With rev-vdW-DF2, we obtain for TaTe3 (#63) a calculated band gap of 0.00 eV.
Calculations on VTi5 (#38) with r²SCAN yield a largest atomic moment of 1.99 μB, a magnetisation of 0.00 T and a size of the spin polarisation at Fermi level of 0.00 %.
With HSEsol, we obtain for InAgSeS (#24) a formation energy of -0.54 eV per atom.
With r2SCAN+rVV10, we obtain for RuAg8Sb7S8 (#1) (remark: the magnetic order is undecided) a net magnetic moment of 0.04 μB per atom.
Calculations on Pr6GeN4 (Cmcm) with r²SCAN (remark: 4f moments left out; the magnetic order is undecided) yield a largest atomic moment of 0.12 μB, a magnetisation of 0.05 T and a size of the spin polarisation at Fermi level of 16 %.
With r2SCAN+rVV10, we obtain for matlockite-type PrOCl a volume of 18.8 Å³ per atom. As measured, it has a volume of 18.63 Å³/atom (diffraction).
Calculations on MoAl31Sb8As24 (Cm) with r2SCAN+rVV10 yield a largest atomic moment of 1.86 μB, a magnetisation of 0.00 T and a lead of parallel spins over the best other order of -2 meV per magnetic atom.
With r2SCAN+U, we obtain for Nb3TiO6 (#148) an elongation of the equilibrium shape of 1.48, a flatness of the equilibrium shape of 1, a share of the equilibrium shape on its main form of face of 99 %, a mean surface energy of the equilibrium shape of 0.93 J/m² and a formation energy of a 5 nm particle of -2.721 eV per atom.
With r²SCAN, we obtain for FeTe2 (#205) a calculated band gap of 0.00 eV. Experiment gives FeTe2 (Pnnm) a band gap of 0.35 eV (electrical transport).
With r²SCAN, we obtain for the Pt2LaSi2(111) surface (#129) a work function of 3.92 eV.
Calculations on Tl2CdTe2 (P21/c) with r2SCAN+rVV10 yield a bulk modulus of 22 GPa.
With r²SCAN, we obtain for Ni4Fe (#87) an elongation of the equilibrium shape of 1, a flatness of the equilibrium shape of 1, a mean surface energy of the equilibrium shape of 2.269 J/m², a formation energy of a 5 nm particle of 0.136 eV per atom and a sphericity of the equilibrium shape of 0.93.
Calculations on the SnPdPr(10-10) surface (#189) with r²SCAN yield a work function of 2.90 eV.
Calculations on BC18O2F15 (#2) with r2SCAN+rVV10 yield a depth of the self-trapped hole's level of 0.56 eV and a hole self-trapping energy of 0.273 eV.
With r²SCAN, we obtain for the (310) surface of Nb5W4 (I4/mmm) a surface energy of 3.10 J/m².
Calculations on V3Zn2O8 (#186) with r2SCAN+U yield a volume of 10.5 Å³ per atom.
With r2SCANh, we obtain for Zn7CuY16S32 (#215) a calculated band gap of 0.53 eV.
Calculations on Fe3Ni13 (P-6m2) with r²SCAN yield a volume of 10.8 Å³ per atom.
Calculations on ScZrMnNi3 (R3m) with r²SCAN yield a formation energy of -0.40 eV per atom.
With r2SCAN+rVV10, we obtain for the AuBi7Ge8Te20(010) surface (#8) a surface energy of 0.53 J/m².
With r2SCAN+rVV10, we obtain for Ca2K3SbO6 (#12) a shear modulus of 50 GPa and a Young's modulus of 124 GPa.
With r2SCAN+rVV10, we obtain for petzite (AuAg3Te2) a density of 9.25 g/cm³, an energy above competing phases of 2 meV/atom and a cohesive energy of 3.13 eV/atom. Measurements on it find a density of 9.214 g/cm³ (petzite, cubic, 298 K, X-ray density).
With LDA, we obtain for Ni4ZrAs2 (#136) (compare: elements) a volume in LDA of 12.60 Å³ per atom, a formation energy in LDA of -0.635 eV per atom and a largest moment on an atom in LDA of 0.00 μB.
With r2SCAN, against HSE06's band edges, we obtain for a potassium dopant on a gallium site in GaAs a defect's acceptor level, above the valence-band top of 0.54 eV and a defect's deepest level, from the nearer band edge of 0.58 eV.
With r2SCAN, from the Fermi surface, we obtain for Al7Zn5 (#164) a mean plasma frequency of 8.71 eV.
Calculations on the Ni4TiSc3(110) surface (#123) with the study of adsorption in HSE06+D4 (starting from r2SCAN's structures) yield an adsorption energy of O by HSE06+D4 of -2.67 eV.
With HSE06, we obtain for Sc4Sr3O9 (#146) a calculated least direct gap of 5.40 eV.
With HSE06, we obtain for Mg2Si5N8 (#9) a volume of 11.2 Å³ per atom.
Calculations on the CuPdCa(010) surface (#62) (sites: 2) with RPA, on RPBE's structures yield an adsorption energy of CO in the RPA of -0.95 eV.
Calculations on AuMgYb (#62) with r²SCAN yield a calculated band gap of 0.00 eV.
With r²SCAN, we obtain for the K2Cd(SeO4)2·2H2O(103) surface (#2) a surface energy of 0.29 J/m².
With r2SCAN+rVV10, we obtain for weberite-type Na2Te2O7 a formation energy of -1.44 eV per atom.